| Formula | Space group | Case | observed | Theory | Result |
|---|---|---|---|---|---|
| SiSbSe3 | R-3 | - | - | HSE06+D3(BJ) | calculated minimum vertical band gap 0.849 eV |
| Al3InSb2As2 | Cm | - | - | HSE06 | CBM effective mass 0.11 m₀ |
| Hg2Cd2SSe3 | Pm | - | - | HSE06 | V/N 28 Å³ per atom |
| SiP | R-3m | at a pressure of 3 GPa | SiP (Cmc21) at ambient pressure: band gap = 1.71 eV | GW (G0W0@HSE06) | calculated minimum vertical band gap 2.704 eV |
| B4AlSb3As2 | Imm2 | uniaxial strain ε = +0.75% along [001] | - | PET-MAD-S 1.6 (machine-learned potential) | lowest ω_opt(Γ) (< 0 if imaginary) 78.07 cm⁻¹ |
| chalcopyrite SnCdAs2 | - | ε_biax = +1.6% in the (110) plane | - | N12 | lowest ω_opt(Γ) (< 0 if imaginary) 45.54 cm⁻¹ |
| intermetallic Mg3Cu2In | P4/mmm | ε_biax = +1.5% in the (001) plane | - | MS0 | V/N 18 Å³ per atom |
| Al2GaP2Sb | I-4m2 | - | - | vdW-DF3-opt2 | CBM effective mass 0.34 m₀ |
| MgTiAgIn | P4mm | - | - | vdW-DF | E_f 0.0 eV/atom |
| Y2In2Se5S | Cm | - | - | PET-OMat-S+D3(BJ) (machine-learned potential) | V/N 28 Å³ per atom |
| GaInPSb | Pmm2 | ε_biax = +3% in the (100) plane | - | PET-OMat-S (machine-learned potential) | Tr(κ_L)/3 at 300 K 11.26 W/(m·K); isotropic average of the lattice thermal conductivity tensor at 300 K in the absence of isotopic disorder 11.40 W/(m·K) |
| orthorhombic NiGe | - | ε_biax = -3% in the (001) plane | - | WC | DOS within ~0.2 eV of E_F 0.376 states/eV per atom; mean biaxial stress (tension positive) -6.710 GPa |